{"formula": "HgMg2Te3", "sg": "No. 9", "xc": "HSE06", "calculated minimum vertical gap between the valence and conduction bands [eV]": 2.02, "density [g/cm^3]": 5.10, "energy relative to the most stable decomposition products [meV per atom]": 9}
{"formula": "ordered V3Sn0.5Si0.5", "sg": "No. 200", "xc": "r2SCAN", "mean atomic volume [Å3/atom]": 13.9}
{"formula": "Ca5Mn3O24Ti5Y3", "sg": "No. 1", "xc": "r2SCAN", "density [g/cm^3]": 4.66, "energy relative to the most stable decomposition products [meV per atom]": 13, "energy of cohesion [eV per atom]": 6.38}
{"formula": "H6LaMgNa", "sg": "No. 143", "xc": "the RPA on a reaction (on r2SCAN's orbitals, with some energies from r2SCAN)", "remark": "from its rivals", "average H2 desorption energy for complete release (RPA) [eV per molecule]": 1.21}
{"formula": "CuGeAsSe", "sg": "Pca21", "xc": "r2SCAN", "modulus of rigidity (G) [GPa]": 35, "Young modulus [GPa]": 90}
{"formula": "Cu2Te3", "sg": "C2/m", "xc": "rev-vdW-DF2", "calculated bandgap [eV]": 0.00}
{"formula": "YCoSn", "sg": "Pnma", "xc": "r2SCAN", "density [g/cm^3]": 7.00, "energy relative to the most stable decomposition products [meV per atom]": 66, "energy of cohesion [eV per atom]": 4.54, "D(EF) [per eV per atom]": 0.53}
{"formula": "K4O8Pb3", "sg": "No. 166", "xc": "r2SCAN", "modulus of rigidity (G) [GPa]": 22, "Young modulus [GPa]": 59}
{"formula": "Fe2O(PO4)", "sg": "C2/c", "xc": "r2SCAN+U", "ΔEf [eV per atom]": -2.08}
{"formula": "Nb3Ti5", "sg": "No. 25", "xc": "r2SCAN", "maximum magnetic moment on an individual atom [Bohr magnetons]": 0.92, "μ0M [T]": 0.00, "magnitude of the spin polarization at the Fermi level [%]": 0.00, "E(lowest non-FM order) − E(FM) [meV per magnetic atom]": -48}
{"formula": "Cs2F6KMn", "sg": "No. 139", "xc": "r2SCAN+U", "remark": "the magnetic order is undecided", "total magnetic moment per atom [μB/atom]": 0.40}
{"formula": "Mn3NaTe6", "sg": "No. 164", "xc": "r2SCAN+rVV10", "maximum magnetic moment on an individual atom [Bohr magnetons]": 3.91, "μ0M [T]": 0.46, "magnitude of the spin polarization at the Fermi level [%]": 81, "E(lowest non-FM order) − E(FM) [meV per magnetic atom]": 9}
{"formula": "Mg2O4Zr", "sg": "No. 95", "xc": "HSE06", "calculated bandgap [eV]": 6.31}
{"formula": "CdO3V", "sg": "No. 62", "xc": "r2SCAN", "remark": "the magnetic order is undecided", "maximum magnetic moment on an individual atom [Bohr magnetons]": 0.71, "μ0M [T]": 0.17, "E(lowest non-FM order) − E(FM) [meV per magnetic atom]": 1, "experiment": "net moment = 0.2 μB/atom (roughly, at 2 K, by SQUID magnetometry, on a polycrystal)"}
{"formula": "NaCl-type MgSe", "xc": "r2SCAN+rVV10", "mean atomic volume [Å3/atom]": 20.3}
{"formula": "ordered LiTe0.5S1.5", "sg": "No. 14", "xc": "diffusion Monte Carlo on cohesion (with LDA's fixed nodes, against r2SCAN+rVV10)", "DMC correction to the cohesive energy [eV per atom]": -0.15}
{"formula": "SSn3Zr5", "sg": "No. 193", "xc": "r2SCAN", "total magnetic moment per atom [μB/atom]": 0.00}
{"formula": "Ba4Mo3O10", "sg": "No. 139", "xc": "r2SCAN", "calculated bandgap [eV]": 0.00}
{"formula": "NaRhPb2", "sg": "Cmcm", "xc": "r2SCAN", "total magnetic moment per atom [μB/atom]": 0.00}
{"formula": "FePd7", "sg": "I4/mmm", "xc": "r2SCAN", "total magnetic moment per atom [μB/atom]": 0.72}
{"formula": "(1 0 3) Cu2ScSi2 surface", "sg": "No. 139", "xc": "r2SCAN", "surface formation energy [J/m^2]": 1.42}
{"formula": "Br2Cl2Si", "sg": "No. 14", "xc": "r2SCAN", "ε_elec from r2SCAN": 2.74}
{"formula": "Ni5O6", "sg": "No. 12", "case": "double counting: following, bands: pbesol, kelvin: 600", "xc": "PBEsol+DMFT at 600 K with no U on the anions, paramagnetic", "calculated paramagnetic-phase band gap from dynamical mean-field theory [eV]": 0.0, "DMFT long-time local moment along one axis in the paramagnetic state, maximum over sites [Bohr magnetons]": 1.66, "maximum instantaneous local moment along a single axis (DMFT) [Bohr magnetons]": 1.789}
{"formula": "(1 0 1) double perovskite Ba2CuO6Os surface", "xc": "r2SCAN", "work function φ [eV]": 3.47}
{"formula": "InTe5", "sg": "No. 8", "xc": "r2SCAN+rVV10", "density [g/cm^3]": 6.65, "energy relative to the most stable decomposition products [meV per atom]": 97, "energy of cohesion [eV per atom]": 2.59, "D(EF) [per eV per atom]": 0.63}
{"formula": "MnP-type PtGe", "sg": "Pnma", "xc": "r2SCAN", "modulus of rigidity (G) [GPa]": 63, "Young modulus [GPa]": 167}
{"formula": "Na2O6SiTe", "sg": "No. 146", "xc": "r2SCAN", "bulk modulus B [GPa]": 103}
{"formula": "AgF6Nb", "sg": "No. 148", "xc": "r2SCAN+rVV10", "mean atomic volume [Å3/atom]": 15.0}
{"formula": "GaSe2", "sg": "No. 2", "xc": "DD-RSH-CAM with spin-orbit coupling", "calculated bandgap [eV]": 1.72}
{"formula": "Mg2P2Zn", "sg": "No. 156", "xc": "AFQMC on cohesion (against r2SCAN+rVV10)", "change in cohesive energy on going from DFT to auxiliary-field QMC [eV per atom]": -0.17}
{"formula": "LaNiSb", "sg": "No. 216", "xc": "r2SCAN", "modulus of rigidity (G) [GPa]": 37, "Young modulus [GPa]": 96}
{"formula": "(1 0 1) CoMnSi2 surface", "sg": "No. 4", "xc": "r2SCAN", "work function φ [eV]": 4.80}